ordered In₀.₈Ga₀.₂N in Immm by DFT-HSE06 → calculated VBM–CBM gap 1.05 eV [lab value: In0.8Ga0.2N (alloy, P63mc): band gap 0.98 eV (film, 10 K, photoluminescence)]
sphalerite-type CdSe by PBE0 → calculated VBM–CBM gap 1.89 eV [lab value: band gap 1.7 eV (zincblende, 300 K)]
Zr₄NiPd in I422 by WC → calculated VBM–CBM gap 0.00 eV
MgHgZnSe3 in P3m1, -3% biaxial strain in the (11-20) plane, other dimensions held by DFT-HSE06 → calculated VBM–CBM gap 1.29 eV
RbLi2VO4 in I-42m, on the lattice of KLi2VO4 by HSE12+SOC → calculated VBM–CBM gap 5.79 eV
La2SeSF2 in Imm2 by DFT-HSE06 → calculated VBM–CBM gap 2.36 eV
In₃GaTeSe₃ in Pm by DSH → calculated VBM–CBM gap 1.60 eV
PbCd₂ZnSe₄ in Pm, +2.4% biaxial (001) strain at constant perpendicular cell length by DFT-HSE06 → calculated VBM–CBM gap 1.11 eV
Pb₂SnSTe₂ in Imm2 by PBE0 → calculated VBM–CBM gap 1.13 eV
Sr2ZnO2Br2 in C2/m by DFT-r2SCAN → calculated VBM–CBM gap 4.26 eV
N in Cmcm, +3% uniaxial strain along [010], other dimensions held by B1WC → calculated VBM–CBM gap 9.27 eV [lab value: N2 (Pa-3): optical gap 8.5 eV (film, 6 K, VUV absorption)]
Sc₄As₃Se in Cmmm, at the lattice parameters of Sc₄Sb₃Se by DFT-r2SCAN → calculated VBM–CBM gap 0.00 eV
full-Heusler MnFe₂Si, shear strain of +3.6% between the [110] and [001] directions by PBEsol+DMFT → calculated VBM–CBM gap 0.00 eV
W3Al2 in P4/mbm, on the lattice of Ta3Al2 by optB88-vdW → calculated VBM–CBM gap 0.00 eV
HfSeH₂ in R-3m, ε_biax = -2% in the (0001) plane by DD-r²SCANH → calculated VBM–CBM gap 1.24 eV
Ac₂O₃ in P-3m1, under an applied pressure of 8 GPa by r²SCAN+rVV10 → calculated VBM–CBM gap 4.17 eV
VCoSi in F-43m by DD-RSH-CAM → calculated VBM–CBM gap 1.31 eV
Zr₄CdGa in I422, uniaxial [110] strain of +2% by DFT-r2SCAN → calculated VBM–CBM gap 0.00 eV
Ag₂MnSbS₄ in I-42m by DFT-PBEsol → calculated VBM–CBM gap 0.00 eV
LaSn2 in Fd-3m, on the lattice of LaIn2 by DFT-PBEsol → calculated VBM–CBM gap 0.00 eV
ordered Cd₀.₅Zn₀.₅Te in Pmm2, ε_biax = +2% in the (001) plane by evGW@r²SCAN → calculated VBM–CBM gap 1.81 eV
Mg₃Zn₃S₄Se₂ in P3m1 by WC → calculated VBM–CBM gap 1.67 eV
HfZr₂PbO₈ in I-42m, under an applied pressure of 2.5 GPa by DFT-HSE06 → calculated VBM–CBM gap 3.63 eV
AuSn in I4/mmm by DFT-PBEsol → calculated VBM–CBM gap 0.00 eV [lab value: AuSn (B8_1, P63/mmc): band gap 0 eV (a metal, no gap)]
Cs₂SnClBr₅ in I4mm, at the lattice parameters of Cs₂GeClBr₅ by TASK → calculated VBM–CBM gap 2.68 eV
Na₂YAgIBr₅ in P1 by r²SCANh → calculated VBM–CBM gap 4.52 eV
W₃Ag in Pm-3m by MS0 → calculated VBM–CBM gap 0.00 eV
TiIrAs in P-62m by DFT-HSE06 → calculated VBM–CBM gap 0.00 eV
Zn₆S₃Se₂Te in P3m1 by HSEsol+SOC → calculated VBM–CBM gap 0.89 eV
NaZnSeH in R-3m, +1.5% biaxial strain in the (11-20) plane, other dimensions held by rev-vdW-DF2 → calculated VBM–CBM gap 1.89 eV
SrAg2SiSTe3 in Cm by DFT-HSE06 → calculated VBM–CBM gap 1.92 eV
tetragonal KN₃ by DD-r²SCANH → calculated VBM–CBM gap 7.70 eV